Formula	Space group	System	Theory	Remark	Result	measured
DyNa2Cl5	P21/c, monoclinic	-	r²SCAN+rVV10	-	cell volume per atom 26.5 A^3/atom	-
WSe2: monolayer WSe2 with 2 Nb added, and 1 Se and 2 W removed, structure 0db736	-	-	PBEsol	-	net change in energy since the start -3.51 eV	-
RhOF(100)	P21/c, monoclinic	-	DFT (r2SCAN)	-	ionization potential 5.36 eV	-
Al12Pt	Cmmm, orthorhombic	-	DFT (r2SCAN)	-	total magnetic moment per atom 0.00 μ_B/atom	-
Pd8P(101)	Pnma, orthorhombic	-	DFT (r2SCAN)	-	surface energy 1.48 J/m²	-
CaBaO2	P63mc, hexagonal	-	DFT (r2SCAN)	-	density 4.33 g/cm3; E_coh per atom 5.26 eV per atom	-
TiC on GaN with an interlayer of 12 aluminum nitride planes followed by two gallium nitride planes (strain +0.5%, indium in plane no. 5 of the channel)	-	-	PBE	planes in order from the GaN	n_s 17.0 10¹²/cm²; buckling of the flattest nitride plane 0.57 angstrom; 2DEG depth 9.94 angstrom	-
Ni2YbB2C(112)	I4/mmm, tetragonal	no spin	DFT (r2SCAN)	-	work function φ 4.18 eV	-
Sn6Nb6Y	P6/mmm, hexagonal	-	DFT (r2SCAN)	-	cell volume per atom 21.4 A^3/atom	volume = 20.92 Å³/atom (293 K, diffraction)
Zn2TeSe	P-4m2, tetragonal	-	HSE06+D3	-	cell volume per atom 24.8 A^3/atom	-
cubic In2ZnS4	-	-	r²SCAN+rVV10	-	ΔH_f -0.84 eV per atom	-
ThNBr	P4/nmm, tetragonal	-	HSE06+D3	-	theoretical band gap E_g 3.52 eV	-
BaNi4In	F-43m	-	DFT (r2SCAN)	-	density 8.40 g/cm3; E_coh per atom 3.72 eV per atom; total DOS at the Fermi energy 0.474 per eV per atom	-
PbCsI3	P4/mmm, tetragonal	-	r²SCAN+rVV10	-	theoretical band gap E_g 1.37 eV	-
L21 InMnNi2	-	-	DFT (r2SCAN)	-	cell volume per atom 13.7 A^3/atom	volume = 14.01 Å³/atom (diffraction)
ScOsSi	P-62m	-	DFT (r2SCAN)	-	density 9.53 g/cm3; formation energy with respect to competing phases -101 meV/atom; E_coh per atom 6.46 eV per atom; total DOS at the Fermi energy 0.21 per eV per atom	-
CuI–CuBr mixed crystal with 20% CuBr and Li impurities at a density of 10^16.5 cm⁻³ (growth conditions: 350 °C, anion share 0.81)	-	-	HSE (33% exact exchange) defect energies in mass action	-	log₁₀ of the hole density in cm⁻³ 20.15; log10 of the compensating charge density in e/cm³ 14	-
RhPrSi(210)	P213, cubic	-	RPBE	on (210), nearest to Si	RPBE dissociative adsorption energy of N2 (adjacent fragments) -1.78 eV	-
xenotime YPO4	I41/amd	-	DFT (r2SCAN)	-	cell volume per atom 12.0 A^3/atom	volume = 11.94 Å³/atom (diffraction)
Mo4Ru2SnSe8	P-1, triclinic	-	r²SCAN+rVV10	-	total magnetic moment per atom 0.00 μ_B/atom	-
dilute Zr in Al (520 °C, +0.5 GPa)	-	-	PBEsol energies in the five-frequency model	positive pressure is hydrostatic tension	solute diffusion activation energy 1.88 eV	-
Pt4BaRb	F-43m, cubic	-	DFT (PBE)	-	total magnetic moment per atom 0.00 μ_B/atom	-
PtPdBa2(111)	Fm-3m, cubic	-	DFT (PBE)	-	surface energy 0.48 J/m²	-
BP, doped with 10^18.54 cm⁻³ Si, grown at 1100 °C with anion share 1 and 10^−1 bar of hydrogen, annealed at 700 °C	-	-	r²SCAN	-	acceptor ionization energy 0.0762 eV; log10 of the solid solubility limit in atoms/cm³ 16.40; supersaturation (μ − μ_sat) 0.592 eV	-
Mg2CaBaSi2	P4/nmm, tetragonal	-	DFT (PBE)	-	cell volume per atom 25.9 A^3/atom	-
tetrarooseveltite (BiAsO4)	-	-	r²SCAN with spin-orbit coupling	-	VBM spin splitting (r2SCAN) 0.000 meV; valence-band-edge Rashba constant calculated with r²SCAN 0.00 eV Å; CBM spin splitting (r2SCAN) 0.000 meV; r2SCAN Rashba coefficient α_R at the CBM 0.00 eV Å; valley splitting energy at the top of the valence band with the r2SCAN meta-GGA 0.000 meV	-
As in Al4Ga32N36	-	-	HSE06 with charge correction, and PBE+U band edges corrected to HSE06	-	trap level above the valence band edge 0.6096 eV; luminescence energy E_lum 2.58 eV	-
SiC: 4H-SiC with 3 C added and 1 Si removed, structure 309cf5	-	-	PBEsol	-	net change in energy since the start -3.30 eV	-
10 µm thick 3C-AlGaN2 layer doped at 2 × 10¹⁵ cm⁻³	-	-	DFT (PBEsol)	-	excess energy over the binary phases 16.0 meV/atom	-
KLi2Bi	Fm-3m	-	HSE06+D3	-	theoretical band gap E_g 1.81 eV	-
CaRb2H4	I4/mmm, tetragonal	-	DFT (r2SCAN)	-	cell volume per atom 21.2 A^3/atom	volume = 21.43 Å³/atom (diffraction)
BeCdO2	Pna21, orthorhombic	-	r²SCAN+rVV10, averaged at 300 K	-	mean hole effective mass m_h* 1.94 m_0	-